Formula	Symmetry	Case	Functional	Remark	Result	experiment
calcium magnesium oxide (Ca₃MgO₄)	P4/mmm	neutral O vacancy (next to 2 Ca and 4 Mg), calculated in a cell of 32 atoms	r2SCAN	-	avg. 1NN radial relaxation around the defect (+ outward, − inward) 0.042 Å; maximum displacement of a host atom from its unrelaxed position 0.086 Å	-
TiAl5	C2/m	In substituting for Al (site 1 of 3), 1 in 30	HSE12s	-	mean density of states in a window of roughly ±0.4 eV centred on E_F 0.484 states/eV per atom	-
PdAgZn2	P4/mmm	(110) surface, 8.0 Å film	PBEsol	-	workfunction 4.56 eV	-
intermetallic Y₄Ir₂Pd	R3̄m	-	PBEsol	-	mean density of states in a window of roughly ±0.2 eV centred on E_F 0.497 states/eV per atom; G_Hill 40.32 GPa; polycrystalline Young's modulus (Hill) 107.2 GPa; elastic stiffness coefficient c11 155.9 GPa; elastic stiffness coefficient c12 77.76 GPa; elastic stiffness coefficient c13 82.48 GPa	-
samarium oxyfluoride (SmOF)	Pnma	-	HISS	-	maximum spin magnetic moment on a single atom 4.872 μ_B	-
Sc6AlN7	I4/mmm	C substituting for N (site 2 of 4), 7.14% C	r2SCAN	doubtful: the cells may differ in a second way, such as a distortion that only some of them made, so their differences needn't come from the stated change	cell parameter a 3.173 Å; unit-cell edge length c 31.01 Å; average nearest-neighbor distance at the 6-coordinate dopant site 2.265 Å; ΔV/V (per-atom volumes) 1.286 %	-
intermetallic TiV₂Mo	Fm3̄m	(110) surface, slab thickness = 8.6 Å	PBEsol	-	mean density of states in a window of roughly ±0.2 eV centred on E_F 1.635 states/eV per atom	-
palladium aluminum antimonide (Pd₈Al₂Sb)	C2/m	(100) surface, slab thickness = 6.6 Å	PBEsol	-	mean density of states in a window of roughly ±0.2 eV centred on E_F 0.516 states/eV per atom	-
Ca₂FeO₃Br	P4/nmm	freestanding sheet, 2L	HSE06+D3(BJ)	not the ground state	maximum spin magnetic moment on a single atom 4.027 μ_B	-
intermetallic MgInSnBi	-	(110) surface slab, roughly 7 angstroms thick, using the ordered phase's crystallographic axes, outermost indium atoms replaced by thallium	PBEsol	-	workfunction 4.00 eV	-
Cs2Po5	C2/m	(001) surface, 15.9 Å film	HSE06	-	calculated minimum vertical band gap 0.460 eV	-
cubic tin dioxide	Pa3̄	substitutional Co on the Sn site, substituted fraction x = 1/8	PBEsol+U	doubtful	calculated maximum bandgap in the neighbourhood of the Fermi energy 0.518 eV	undoped SnO2 (rutile, P42/mnm): band gap = 3.8 eV (powder, UV-vis-NIR diffuse reflectance)